[HSE06+D3(BJ)] C₂F₂O₄Xe (C2/m, #12): calculated energy gap = 4.9 eV
[r²SCAN] BaAgNiAl5 (C2/m), +0.75% uniaxial strain along [010]: first-shell Ni bond distance (max.) = 2.514 Å, mean ε_trans = -0.126 %
[HSE03] AlFe₂GaRh₂Ti₂ (P4̄m2, #115): atomic volume = 13 Å³ per atom
[r²SCAN] LaYRh2In4 (C2/m), at 4.5 GPa: N(E) within ~0.4 eV of EF = 0.459 states/eV per atom
[r²SCAN] Pb2ScBiSn2O9 (Cmmm): mass density = 8.576 g/cc, average nearest-neighbor distance ⟨dNN⟩ = 2.151 Å, unit cell dimension a = 5.768 Å, unit cell dimension b = 17.25 Å, lattice constant c = 4.085 Å, average nearest-neighbor distance at the 12-coordinate Pb site = 2.916 Å
[rVV10] BaMn2Ge2 (I4/mmm), spins alternating (110) planes: N(E) within ~0.4 eV of EF = 1.075 states/eV per atom, largest local magnetic moment (spin contribution) = 2.401 μB [experiment: BaMn2Ge2 (I4/mmm): ordered moment = 3.66 μB (for Mn, 2 K, neutron powder diffraction)]
[optB88-vdW] Ag₃S₄TlZr (P4̄3m, #215): calculated energy gap = 2.0 eV
[DFT-LDA] CoCu₅In₄ (P3m1, #156) (remark: doubtful): spin polarization near the Fermi level = -37.83 %